LiMgPtSn in F-43m by DFT-PBEsol → atomic volume 16 Å³/atom [lab value: volume = 16.36 Å³/atom (diffraction)]
YAuIn5 in P4/mmm by optB88-vdW → atomic volume 25 Å³/atom
delta-AuSn in P63/mmc, #194 by TASK → electronic DOS in a window of about ±0.2 eV centered on the Fermi energy 0.291 states/eV per atom, average Fermi velocity 13.08 10⁵ m/s
CuZn2BS4 in I-4 by DFT-PBEsol → elastic Debye temperature θ_D 431.8 K